Simulation summary

Calculations on D022 VPt3 [I4/mmm] (-0.75% biaxial strain in the (100) plane) with r²SCAN yield a lattice constant c of 7.852 Å, a density of 18.01 g/cm³, a mean distance to the nearest neighbour of 2.733 Å, a shortest distance from Pt to its first shell of neighbours of 2.733 Å, a longest distance from Pt to its first shell of neighbours of 2.771 Å and a strain normal to the (100) plane of 0.829 %. When unstrained VPt3 (I4/mmm) is measured, a = 3.861, c = 7.824 Å (diffraction).